Simulation summary

- Sr2PtNiO6 [R-3]: PET-OMat-S (machine-learned potential) C<sub>44</sub> 42.50 GPa, VRH Poisson's ratio 0.337, longitudinal sound velocity v<sub>l</sub> (polycrystalline) 5.199 km s⁻¹, transverse sound velocity v<sub>t</sub> of the polycrystalline aggregate 2.579 km s⁻¹, Debye temperature (elastic) 369.5 K
- wurtzite ZnSe, -2.25% [1-100] uniaxial strain: HISS volume 23 Å^3/atom [observed: unstrained ZnSe (P63mc): volume = 22.39 Å³/atom (diffraction)]
- Y8InSb3Te4 [R-3m]: DFT-r2SCAN near-Fermi-level density of states (DOS, window half-width ≈ 0.4 eV) 0.312 states/eV per atom
- tetragonal Cu<sub>3</sub>Ag<sub>5</sub> [I4mm], -3% [100] uniaxial strain: DFT-r2SCAN volume 15 Å^3/atom
- LiVPt2 [P4/mmm]: MACE-MPA-0 (machine-learned potential) E<sub>f</sub> -0.6 eV atom⁻¹
- monoclinic SrBaGe<sub>2</sub>Se<sub>4</sub> [P2/m], in the unit cell of BaSrSn<sub>2</sub>Se<sub>4</sub>: DFT-r2SCAN (remark: doubtful) hole conductivity effective mass (directional harmonic mean) 0.704 mₑ
- trigonal Nb<sub>2</sub>Ag<sub>2</sub>MgBaO<sub>8</sub> [P-3]: DFT-PBEsol volume 14 Å^3/atom
- tetragonal Mn<sub>3</sub>Ta<sub>2</sub>Hf [I4/mmm], I4/mmm site ordering, fraction of unlike pairs = 67%: DFT-PBEsol near-Fermi-level density of states (DOS, window half-width ≈ 0.4 eV) 0.682 states/eV per atom, spin polarization near E<sub>F</sub> -10.26 %, maximum site-projected spin moment 0.176 μ_B, configurational energy (P4/mmm ordering taken as zero) 5.133 meV/atom
- Zr3TiO8 [I-42m], -0.8% biaxial strain in the (001) plane: rigid-ion Morse (force field) strain energy 2.842 meV/atom, direction-averaged in-plane stress σ<sub>ip</sub> (positive for tension) -5.159 GPa
- tetragonal PdWTa<sub>6</sub> [I4/mmm]: SevenNet-0 (machine-learned potential) arithmetic mean of the Voigt and Reuss shear moduli 28.47 GPa, aggregate Young's modulus Y (VRH) 81.85 GPa, C<sub>11</sub> 274.0 GPa, C<sub>12</sub> 179.4 GPa, C<sub>13</sub> 201.0 GPa, C<sub>33</sub> 251.8 GPa
- tetragonal Ir<sub>2</sub>NpGe<sub>2</sub> [I4/mmm]: DFT-HSE06 near-Fermi-level density of states (DOS, window half-width ≈ 0.2 eV) 0.295 states/eV per atom, spin polarization near E<sub>F</sub> 12.90 %, maximum site-projected spin moment 3.812 μ_B
- Pd7AlGe2 [I4/mmm]: DFT-PBEsol near-Fermi-level density of states (DOS, window half-width ≈ 0.2 eV) 0.294 states/eV per atom